Simulation summary

According to B3LYP+SOC, AlGaBeSe$_{4}$ in I$\bar{4}$, tetragonal has a C33 of 76.78 GPa, a C44 of 40.16 GPa, a Voigt-Reuss-Hill Poisson ratio ν$_{VRH}$ of 0.225, a longitudinal acoustic velocity (polycrystalline average) of 4.576 km s⁻¹, a transverse wave speed c$_{T}$ in a polycrystalline solid of 2.725 km s⁻¹ and a Θ$_{D}$ (elastic) of 313.2 K.
At the WC level, KGeSb in P3m1 shows a C33 of 36.63 GPa, a C44 of 15.38 GPa, a Voigt-Reuss-Hill Poisson ratio ν$_{VRH}$ of 0.259, a longitudinal acoustic velocity (polycrystalline average) of 3.515 km s⁻¹, a transverse wave speed c$_{T}$ in a polycrystalline solid of 2.005 km s⁻¹ and a Θ$_{D}$ (elastic) of 210.0 K.
At the GGA-PBEsol level, AlCa$_{4}$As in P4/mmm, tetragonal shows a C33 of 69.38 GPa, a C44 of 14.66 GPa, a Drude ħω_p (rms average over x, y and z) of 1.631 eV, an intraband plasma energy for polarisation parallel to the basal plane of 1.721 eV, a c-axis Drude plasma frequency of 1.431 eV and an orientation-averaged ρλ product of 43.36 10⁻¹⁶ Ω m².
At the GGA-PBEsol level, ZrPd2Mg in P63/mmc shows a C33 of 224.6 GPa, a C44 of 34.05 GPa, a Voigt-Reuss-Hill Poisson ratio ν$_{VRH}$ of 0.356, a longitudinal acoustic velocity (polycrystalline average) of 4.913 km s⁻¹, a transverse wave speed c$_{T}$ in a polycrystalline solid of 2.323 km s⁻¹ and a Θ$_{D}$ (elastic) of 299.6 K.
According to HSE06 hybrid DFT, W$_{3}$B$_{2}$ in P4/mbm, tetragonal has a C33 of 578.8 GPa, a C44 of 237.1 GPa, a Voigt-Reuss-Hill Poisson ratio ν$_{VRH}$ of 0.262, a longitudinal acoustic velocity (polycrystalline average) of 6.149 km s⁻¹, a transverse wave speed c$_{T}$ in a polycrystalline solid of 3.491 km s⁻¹ and a Θ$_{D}$ (elastic) of 513.4 K.
According to GGA-PBEsol, Al$_{3}$CuPdNiZr$_{3}$ in P$\bar{6}$, hexagonal has a C33 of 173.9 GPa, a C44 of 91.93 GPa, a Voigt-Reuss-Hill Poisson ratio ν$_{VRH}$ of 0.316, a longitudinal acoustic velocity (polycrystalline average) of 5.809 km s⁻¹, a transverse wave speed c$_{T}$ in a polycrystalline solid of 3.012 km s⁻¹ and a Θ$_{D}$ (elastic) of 395.3 K.
At the GGA-PBEsol level, ZnNi4AlP in P4/mmm shows a C33 of 264.4 GPa, a C44 of 79.24 GPa, a Voigt-Reuss-Hill Poisson ratio ν$_{VRH}$ of 0.335, a longitudinal acoustic velocity (polycrystalline average) of 6.133 km s⁻¹, a transverse wave speed c$_{T}$ in a polycrystalline solid of 3.056 km s⁻¹ and a Θ$_{D}$ (elastic) of 450.5 K.
At the HSE06 hybrid DFT level, Ni$_{3}$Li$_{2}$Si in R$\bar{3}$m, rhombohedral shows a C33 of 224.3 GPa, a C44 of 60.08 GPa, a Voigt-Reuss-Hill Poisson ratio ν$_{VRH}$ of 0.275, a longitudinal acoustic velocity (polycrystalline average) of 6.287 km s⁻¹, a transverse wave speed c$_{T}$ in a polycrystalline solid of 3.504 km s⁻¹ and a Θ$_{D}$ (elastic) of 505.1 K.
In experiments on Sc2O3 (Ia-3), the Poisson's ratio is 0.288 (polycrystal, 99.8% dense, ultrasonic pulse-echo), the longitudinal speed of sound is 8.8 km/s (at room temperature, by ultrasonic pulse-echo, on a polycrystal) and the transverse speed of sound is 4.8 km/s (at room temperature, by ultrasonic pulse-echo, on a polycrystal). At the r2SCAN meta-GGA level, Sc$_{2}$O$_{3}$ (scandium(III) oxide) in R$\bar{3}$, rhombohedral shows a C33 of 211.1 GPa, a C44 of 70.53 GPa, a Voigt-Reuss-Hill Poisson ratio ν$_{VRH}$ of 0.261, a longitudinal acoustic velocity (polycrystalline average) of 8.518 km s⁻¹, a transverse wave speed c$_{T}$ in a polycrystalline solid of 4.845 km s⁻¹ and a Θ$_{D}$ (elastic) of 692.6 K.
According to vdW-DF2, Na2ThCl6 in P-31m has a C33 of 19.74 GPa, a C44 of 4.25 GPa, a maximum phonon frequency at Γ (simulation cell) of 273.9 cm⁻¹ and a Voigt-Reuss-Hill Poisson ratio ν$_{VRH}$ of 0.292.
According to GGA-PBEsol, NbTaAu$_{2}$Ag$_{4}$S$_{8}$ in P$\bar{4}$m2, tetragonal has a C33 of 85.79 GPa, a C44 of 11.52 GPa, a maximum phonon frequency at Γ (simulation cell) of 388.7 cm⁻¹, a mixing energy relative to Ag$_{6}$TaNbS$_{8}$ and Au$_{6}$TaNbS$_{8}$ in the P$\bar{4}$m2 structure of -0.235 meV/atom, a Voigt-Reuss-Hill Poisson ratio ν$_{VRH}$ of 0.288 and a longitudinal acoustic velocity (polycrystalline average) of 3.170 km s⁻¹.
According to r2SCAN meta-GGA, IrCoLaGe$_{2}$ in I$\bar{4}$m2, tetragonal has a C33 of 166.7 GPa, a C44 of 90.62 GPa, a Voigt-Reuss-Hill Poisson ratio ν$_{VRH}$ of 0.250, a longitudinal acoustic velocity (polycrystalline average) of 4.843 km s⁻¹, a transverse wave speed c$_{T}$ in a polycrystalline solid of 2.796 km s⁻¹ and a Θ$_{D}$ (elastic) of 352.9 K.
At the rVV10 level, V3Se2 in I4/mmm shows a C33 of 68.31 GPa, a C44 of 9.05 GPa and a Voigt-Reuss-Hill Poisson ratio ν$_{VRH}$ of 0.290.
At the GGA-PBEsol level, Al$_{6}$CuAg$_{2}$ in P$\bar{3}$m1, trigonal shows a C33 of 168.6 GPa, a C44 of 43.93 GPa, a Voigt-Reuss-Hill Poisson ratio ν$_{VRH}$ of 0.307, a longitudinal acoustic velocity (polycrystalline average) of 5.735 km s⁻¹, a transverse wave speed c$_{T}$ in a polycrystalline solid of 3.025 km s⁻¹ and a Θ$_{D}$ (elastic) of 388.8 K.
At the r2SCAN meta-GGA level, rocksaline MoMgN$_{2}$ (external pressure of 12 GPa) shows a C33 of 627.4 GPa, a C44 of 219.3 GPa, a Voigt-Reuss-Hill Poisson ratio ν$_{VRH}$ of 0.208, a longitudinal acoustic velocity (polycrystalline average) of 9.693 km s⁻¹, a transverse wave speed c$_{T}$ in a polycrystalline solid of 5.886 km s⁻¹ and a Θ$_{D}$ (elastic) of 922.1 K.
According to HSE06 hybrid DFT, Rh$_{2}$CdMgN$_{2}$ in P4/mmm, tetragonal has a C33 of 681.1 GPa, a C44 of 38.52 GPa, a Voigt-Reuss-Hill Poisson ratio ν$_{VRH}$ of 0.333, a longitudinal acoustic velocity (polycrystalline average) of 5.344 km s⁻¹, a transverse wave speed c$_{T}$ in a polycrystalline solid of 2.676 km s⁻¹ and a Θ$_{D}$ (elastic) of 374.4 K.
According to DFT-LDA, CaTlO6Br in P312 has a C33 of 106.8 GPa, a C44 of 35.74 GPa, a Voigt-Reuss-Hill Poisson ratio ν$_{VRH}$ of 0.325, a longitudinal acoustic velocity (polycrystalline average) of 5.015 km s⁻¹, a transverse wave speed c$_{T}$ in a polycrystalline solid of 2.556 km s⁻¹ and a Θ$_{D}$ (elastic) of 360.8 K.
According to GGA-PBEsol, BaYCu2Ge2 in P-3m1 has a C33 of 93.43 GPa, a C44 of 33.33 GPa, a Drude ħω_p (rms average over x, y and z) of 3.155 eV, an intraband plasma energy for polarisation parallel to the basal plane of 3.382 eV, a c-axis Drude plasma frequency of 2.642 eV and an orientation-averaged ρλ product of 23.93 10⁻¹⁶ Ω m².
According to GGA-PBEsol, Bi$_{2}$BaO$_{6}$ in P$\bar{3}$1m, trigonal has a C33 of 79.62 GPa, a C44 of 29.69 GPa, a Voigt-Reuss-Hill Poisson ratio ν$_{VRH}$ of 0.320, a longitudinal acoustic velocity (polycrystalline average) of 4.091 km s⁻¹, a transverse wave speed c$_{T}$ in a polycrystalline solid of 2.107 km s⁻¹ and a Θ$_{D}$ (elastic) of 271.4 K.
At the GGA-PBEsol level, SnScO$_{2}$ in R$\bar{3}$m, rhombohedral shows a C33 of 315.2 GPa, a C44 of 27.99 GPa, a Drude ħω_p (rms average over x, y and z) of 5.791 eV, an intraband plasma energy for polarisation parallel to the basal plane of 7.038 eV, a c-axis Drude plasma frequency of 1.244 eV and an orientation-averaged ρλ product of 18.91 10⁻¹⁶ Ω m².
At the GGA-PBEsol level, FeLiI$_{4}$ in I$\bar{4}$, tetragonal (remark: not the ground state) shows a C33 of 12.13 GPa, a C44 of 5.18 GPa, a maximum local spin moment of 3.568 μB, a Voigt-Reuss-Hill Poisson ratio ν$_{VRH}$ of 0.278, a longitudinal acoustic velocity (polycrystalline average) of 1.651 km s⁻¹ and a transverse wave speed c$_{T}$ in a polycrystalline solid of 0.915 km s⁻¹.
At the GGA-PBEsol level, Cd$_{4}$Mg$_{2}$Se$_{5}$Te in P3m1, trigonal shows a C33 of 73.31 GPa, a C44 of 12.15 GPa, a Voigt-Reuss-Hill Poisson ratio ν$_{VRH}$ of 0.364, a longitudinal acoustic velocity (polycrystalline average) of 3.663 km s⁻¹, a transverse wave speed c$_{T}$ in a polycrystalline solid of 1.692 km s⁻¹ and a Θ$_{D}$ (elastic) of 185.8 K.
According to GGA-PBEsol, Al$_{2}$Pt$_{3}$Ca in P6/mmm, hexagonal has a C33 of 302.6 GPa, a C44 of 66.29 GPa, a Drude ħω_p (rms average over x, y and z) of 5.566 eV, an intraband plasma energy for polarisation parallel to the basal plane of 3.276 eV, a c-axis Drude plasma frequency of 8.455 eV and an orientation-averaged ρλ product of 15.53 10⁻¹⁶ Ω m².
According to HSE06 hybrid DFT, GaTi$_{2}$B$_{6}$ in R$\bar{3}$m, rhombohedral has a C33 of 410.2 GPa, a C44 of 154.7 GPa, a Voigt-Reuss-Hill Poisson ratio ν$_{VRH}$ of 0.192, a longitudinal acoustic velocity (polycrystalline average) of 9.880 km s⁻¹, a transverse wave speed c$_{T}$ in a polycrystalline solid of 6.101 km s⁻¹ and a Θ$_{D}$ (elastic) of 977.1 K.
At the GGA-PBEsol level, Hf2Zr2CN3 in P-3m1 shows a C33 of 563.0 GPa, a C44 of 129.5 GPa, a Voigt-Reuss-Hill Poisson ratio ν$_{VRH}$ of 0.240, a longitudinal acoustic velocity (polycrystalline average) of 6.769 km s⁻¹, a transverse wave speed c$_{T}$ in a polycrystalline solid of 3.957 km s⁻¹ and a Θ$_{D}$ (elastic) of 573.5 K.
At the r²SCAN+rVV10 level, WHfSe$_{2}$Te$_{2}$ in P$\bar{6}$m2, hexagonal shows a C33 of 48.45 GPa, a C44 of 11.28 GPa and a Voigt-Reuss-Hill Poisson ratio ν$_{VRH}$ of 0.341.
At the GGA-PBEsol level, chalcopyrite SnMgP$_{2}$ shows a C33 of 80.17 GPa, a C44 of 36.84 GPa, a Voigt-Reuss-Hill Poisson ratio ν$_{VRH}$ of 0.313, a longitudinal acoustic velocity (polycrystalline average) of 5.271 km s⁻¹, a transverse wave speed c$_{T}$ in a polycrystalline solid of 2.748 km s⁻¹ and a Θ$_{D}$ (elastic) of 313.9 K.
According to HSE06 hybrid DFT, GaAg$_{2}$CaGe in I4mm, tetragonal has a C33 of 102.2 GPa, a C44 of 28.33 GPa, a Voigt-Reuss-Hill Poisson ratio ν$_{VRH}$ of 0.327, a longitudinal acoustic velocity (polycrystalline average) of 3.939 km s⁻¹, a transverse wave speed c$_{T}$ in a polycrystalline solid of 1.998 km s⁻¹ and a Θ$_{D}$ (elastic) of 242.3 K.
According to HSE06 hybrid DFT, NaLaHf2O6 in R3 has a C33 of 197.4 GPa, a C44 of 75.98 GPa, a Voigt-Reuss-Hill Poisson ratio ν$_{VRH}$ of 0.276, a longitudinal acoustic velocity (polycrystalline average) of 5.760 km s⁻¹, a transverse wave speed c$_{T}$ in a polycrystalline solid of 3.203 km s⁻¹ and a Θ$_{D}$ (elastic) of 447.8 K.
At the BEEF-vdW level, PtMgSrGe$_{2}$ in I$\bar{4}$m2, tetragonal shows a C33 of 123.4 GPa, a C44 of 43.45 GPa, a Voigt-Reuss-Hill Poisson ratio ν$_{VRH}$ of 0.251, a longitudinal acoustic velocity (polycrystalline average) of 4.049 km s⁻¹, a transverse wave speed c$_{T}$ in a polycrystalline solid of 2.335 km s⁻¹ and a Θ$_{D}$ (elastic) of 278.4 K.
According to DFT-LDA, Pb$_{3}$Si$_{5}$ in I$\bar{4}$2m, tetragonal has a C33 of 90.27 GPa, a C44 of 43.78 GPa, a Voigt-Reuss-Hill Poisson ratio ν$_{VRH}$ of 0.253, a longitudinal acoustic velocity (polycrystalline average) of 4.176 km s⁻¹, a transverse wave speed c$_{T}$ in a polycrystalline solid of 2.402 km s⁻¹ and a Θ$_{D}$ (elastic) of 266.4 K.
At the GGA-PBEsol level, ordered CdSe$_{0.2}$Te$_{0.8}$ in R$\bar{3}$m, rhombohedral shows a C33 of 84.16 GPa, a C44 of 30.53 GPa, a Voigt-Reuss-Hill Poisson ratio ν$_{VRH}$ of 0.325, a longitudinal acoustic velocity (polycrystalline average) of 3.499 km s⁻¹, a transverse wave speed c$_{T}$ in a polycrystalline solid of 1.782 km s⁻¹ and a Θ$_{D}$ (elastic) of 200.7 K.